crystal, space group, case, theory, V/N [Å³ per atom], experiment
MoF3, R-3c, -, GGA-PBE, 14, volume = 14.10 Å³/atom (diffraction)
Co2NiSi6, Cmcm, -, GFN1-xTB (tight binding), 14, -
Fe2CoNi5, Pmmm, ε_biax = -0.8% in the (100) plane, SevenNet-0 (machine-learned potential), 11, -
Pt2AuAg, P2/m, ε_biax = -1.5% in the (001) plane, PET-OMat-S (machine-learned potential), 16, -
fcc scandium dihydride, -, -, LDA, 9, volume = 9.12 Å³/atom (diffraction)
B1 lithium bromide, -, at 6 GPa, PW91, 18, LiBr (Fm-3m) at ambient pressure: volume = 20.81 Å³/atom (diffraction)
LiAg7O4, C2/m, -, GGA-PBEsol, 17, -
EuZrO2Cl2, P4mm, -, MACE-MPA-0 (machine-learned potential), 18, -
lead(II) sulfide, Cmcm, -, rev-vdW-DF2, 26, "PbS (Fm-3m): volume = 26.06 Å³/atom (250 K, diffraction)"
ordered Mg0.75Zn0.25O, Pm-3m, -, SevenNet-l3i5 (machine-learned potential), 10, -
Zn5S3SeTe, R3m, -, PET-OMat-S (machine-learned potential), 23, -
La4Se3S2O2, Amm2, at 1 GPa, GGA-PBE, 25, -